{"compound": "trigonal S1 Sn6 Te5", "space_group": "P-3m1, #164", "system": "under 3 GPa pressure", "method": "optB88-vdW", "calculated band-gap energy [eV]": 0.00}
{"compound": "cubic As1 Hg1 Li1 Mg1", "space_group": "F-43m, #216", "method": "DFT-PBEsol", "G_VRH [GPa]": 25.52, "E_Hill [GPa]": 66.05, "stiffness matrix element C11 [GPa]": 108.1, "stiffness matrix element C12 [GPa]": 26.24, "stiffness matrix element C44 [GPa]": 18.41, "isotropic Poisson ratio (VRH)": 0.294}
{"compound": "tetragonal Ga1 P1 Pd2 Sr1", "space_group": "I4mm, #107", "method": "PET-OMAD-S (machine-learned potential)", "bulk modulus [GPa]": 86}
{"compound": "CIN", "space_group": "R3m", "system": "at 3 GPa", "method": "vdW-DF2", "remark": "without LO-TO splitting", "top zone-centre optical mode [cm⁻¹]": 2176, "experimental value": "CIN (R3m) at ambient pressure: highest zone-centre phonon = 2172 cm⁻¹ (78 K, Raman)"}
{"compound": "orthorhombic Ge8 Mo1 W3", "space_group": "Immm, #71", "method": "DFT (r2SCAN)", "mass density [g/cm3]": 11.29, "mean NN distance [Å]": 2.665, "lattice parameter along the a axis [Å]": 4.700, "cell parameter along the b axis [Å]": 8.180, "length of lattice vector c [Å]": 9.399, "mean W–neighbor distance (10 nearest neighbors) [Å]": 2.712}
{"compound": "tetragonal Br1 Cl4 Cs2 I1 Sn1", "space_group": "I4mm, #107", "method": "PBEsol+D3(BJ)-ATM", "heat of formation [eV/atom]": -1.63}
{"compound": "trigonal C1 N4 Ta2 Ti3", "space_group": "P3m1, #156", "method": "DFT (r2SCAN)", "calculated band-gap energy [eV]": 0.00}
{"compound": "stannite Cu₂ZnGeS₄", "system": "(001)-plane biaxial strain: -0.5%", "method": "hybrid DFT (HSE06)", "calculated band-gap energy [eV]": 1.73, "experimental value": "unstrained Cu2ZnGeS4 (stannite, I-42m): band gap = 2.25 eV (300 K, direct)"}
{"compound": "Rb3CuI2", "space_group": "Immm", "method": "MACE-MPA-0 (machine-learned potential)", "average volume per atom [Å3/atom]": 48.6}
{"compound": "rhombohedral Au6 Ge1 Rb2 Si1", "space_group": "R3m, #160", "method": "SG4", "Γ-point frequency of the computational cell's topmost phonon branch [cm⁻¹]": 320.1}
{"compound": "orthorhombic Ga1 Sc2 Zr1", "space_group": "Pmmm, #47", "method": "DFT (r2SCAN)", "density of states within about 0.2 eV of the Fermi energy [states/eV per atom]": 1.237, "mean Fermi velocity ⟨vF⟩ [10⁵ m/s]": 2.319, "Drude plasma energy ħω_p averaged over directions [eV]": 3.464, "orientationally averaged ρλ figure of merit [10⁻¹⁶ Ω m²]": 13.39}
{"compound": "orthorhombic Al3 Ni1 Ru2", "space_group": "Cmmm, #65", "system": "in the unit cell of Ru₂PtAl₃", "method": "HISS+SOC", "density of states within about 0.2 eV of the Fermi energy [states/eV per atom]": 0.171}